Simulation summary

Formula  Space group  Theory  Result  lab value
FeGaMn2N  C2/m, No. 12  r2SCAN  maximum local magnetic moment 2.93 μB; saturation magnetic polarisation J_s 0.00 T; magnitude of the spin polarisation P at the Fermi energy 0.0 %; energetic preference for ferromagnetism over the lowest-lying alternative ordering -111 meV per magnetic atom  -
AlCl2I  C2/m, No. 12  r2SCAN+D4  atomic volume 34.6 A^3/atom  -
Ca4SeS3  Cmmm  an optimally tuned hybrid (PBE-based)  tuned short-range exact-exchange admixture 36.8 %; Wannier spread Ω of the orbital used for tuning 2.10 Å²  -
F6KMn2  Cm, No. 8  r2SCAN+U  theoretical E_g (direct) 0.16 eV  -
Bi2CuO4  P2_1/c, No. 14  r2SCAN  total magnetic moment per atom 0.00 μB/atom  -
Dy3Ge5Li2Mg4  R-3m, No. 166  r2SCAN  formation energy -0.55 eV per atom  -
LiIrSn4  I4/mcm  r2SCAN  atomic volume 20.8 A^3/atom  volume = 20.35 Å³/atom (diffraction)
AlNaSe2  I4/mcm, No. 140  HSE06  atomic volume 23.1 A^3/atom  AlNaSe2 (C2/c): volume = 24.88 Å³/atom (diffraction)
BeCl6CuK2  P2_1/m, No. 11  r2SCAN+rVV10  formation energy -1.70 eV per atom  -
TaTe2Zr2  I4/mmm, No. 139  r2SCAN+rVV10  formation energy -0.71 eV per atom  -
MnFeSe2  Ibam  r2SCAN  theoretical E_g 0.67 eV  -
B2FeMo2  Pbam, No. 55  r2SCAN  atomic volume 10.6 A^3/atom  B2FeMo2 (P4/mbm): volume = 10.60 Å³/atom (diffraction)
TlTaO4  Pnc2  DD-r2SCANH with spin-orbit coupling  theoretical E_g 3.78 eV  -
F6MgPb  R3, No. 146  r2SCAN+rVV10  theoretical E_g 3.90 eV  -
Li4S4Sn  C2/c, No. 15  r2SCAN  atomic volume 19.2 A^3/atom  -
Sr3Mn2N4  C2  r2SCAN+rVV10  maximum local magnetic moment 3.18 μB; saturation magnetic polarisation J_s 0.00 T; magnitude of the spin polarisation P at the Fermi energy 0.0 %; energetic preference for ferromagnetism over the lowest-lying alternative ordering -239 meV per magnetic atom  -